Task: estimate the LDA+SOC result for MoSe2TaTe2 (P-6m2) (+2.4% [1-100] uniaxial strain).
Answer: density of states within about 0.2 eV of the Fermi level 0.528 states/eV per atom

Q: What does PBEsol give for Pt6Si2Ti (P-6) (under an applied pressure of 9 GPa)?
A: The density of states within about 0.2 eV of the Fermi level is 0.220 states/eV per atom.

Q: What does LDA give for ordered W0.5Mo0.5S1.5Se0.5 (P3m1) ((0001) biaxial strain, ε = +2%)?
A: The electron effective mass is 0.60 m_e.

Q: What does GW (G0W0@PBEsol) give for AlBIn2N4 (P3m1) (under an applied pressure of 8 GPa)?
A: The calculated band gap is 1.6 eV.

Task: estimate the r2SCAN result for ordered In0.6Ga0.4Sb (Cm) (-2.4% [100] uniaxial strain).
Answer: lattice constant a 14.60 Å, lattice constant b 4.530 Å, lattice constant c 11.06 Å, density 5.642 g/cm³, mean distance to the nearest neighbour 2.712 Å and shortest distance from Ga to its first shell of neighbours 2.644 Å

Task: estimate the LDA result for GaScSi2O7 (C2).
Answer: calculated smallest direct gap 3.857 eV

Q: What does PBE give for MoN2Nb (P-6m2) ((0001) biaxial strain, ε = +1%)?
A: The density of states within about 0.2 eV of the Fermi level is 0.479 states/eV per atom, the mean Fermi velocity is 3.755 10⁵ m/s, the energy relative to the unstrained cell is 4.202 meV/atom and the mean in-plane stress, positive in tension is 6.318 GPa.

Task: estimate the LDA result for ordered ScIn0.5Al0.5O3 (R3) (R3 ordering, 23% unlike pairs).
Answer: formation energy -3.3 eV/atom

Task: estimate the PBEsol result for ordered Hf0.5Ti0.5TaNbC3 (P3m1) (under uniaxial strain of +2.4% in the [0001] direction, other dimensions fixed).
Answer: calculated band gap 0.0 eV

Q: What does r2SCANh give for B2 caesium iodide?
A: The calculated smallest direct gap is 5.231 eV.
In experiments on it, the band gap is 6.4 eV (host lattice of activated phosphor).

Task: estimate the EAM (force field) result for Co2Fe5 (Fmmm) ((001) biaxial strain, ε = +1.6%).
Answer: volume 12 Å³/atom

Task: estimate the PBEsol result for L12 Fe3Pt (Pm-3m).
Answer: density of states within about 0.2 eV of the Fermi level 1.035 states/eV per atom, spin polarisation near the Fermi level -56.35 % and largest spin moment on one atom 2.676 μB
When it is measured, the ordered moment is 2.7 μB (for Fe).